Computed values

hexagonal WMoCo₃Ru₃ (space group P-6m2), external pressure of 20 GPa by DFT-PBEsol => DOS within ~0.2 eV of EF 0.741 states/eV per atom
trigonal SnSi₂C₃ (space group P3m1) by DFT-PBE => mean atomic volume 12 Å^3/atom
B1 RbBr by DFT-PBE => mean atomic volume 43 Å^3/atom; vs expt.: volume = 40.65 Å³/atom (diffraction)
rhombohedral ordered CdS₀.₅Te₀.₅ (space group R3m), external pressure of 0.5 GPa by SevenNet-l3i5 (machine-learned potential) => mean atomic volume 31 Å^3/atom
Ge2Si (space group C2/m), -0.5% biaxial strain in the (010) plane by PET-OMAD-S (machine-learned potential) => mean atomic volume 22 Å^3/atom
beta-SnS (space group Cmcm) by DFT (LDA) => E_f -0.6 eV per atom; vs expt.: SnS (orthorhombic, Pnma): formation enthalpy = -101 kJ/mol
dhcp Pd, biaxial ε∥ = +3%, (0001) plane by DFT-PBE => mean atomic volume 16 Å^3/atom; vs expt.: unstrained Pd (Fm-3m): volume = 14.75 Å³/atom (diffraction)
RbYAl8 (space group C2/m) by PET-OMAD-S (machine-learned potential) => shear modulus (VRH average) 22.71 GPa, Young's modulus (Voigt–Reuss–Hill average) 60.04 GPa
HfTiSe2Te2 (space group P3m1), -1.5% biaxial strain in the (0001) plane by r2SCAN+D3(BJ) => out-of-plane strain ε⊥ for the (0001) orientation 0.795 %
rhombohedral MgTiO₃ (space group R3m) by DFT-PBE (remark: doubtful: the cell isn't fully relaxed) => mean atomic volume 12 Å^3/atom; vs expt.: MgTiO3 (R-3): volume = 10.25 Å³/atom (diffraction)
In2Ga2AlN5 (space group C2221) by PET-OMAD-S (machine-learned potential) => E_f -0.5 eV per atom
hcp Ag, biaxial ε∥ = +1.5%, (0001) plane by GFN1-xTB (tight binding) => mean atomic volume 19 Å^3/atom; vs expt.: unstrained Ag (P63/mmc): volume = 17.81 Å³/atom (diffraction)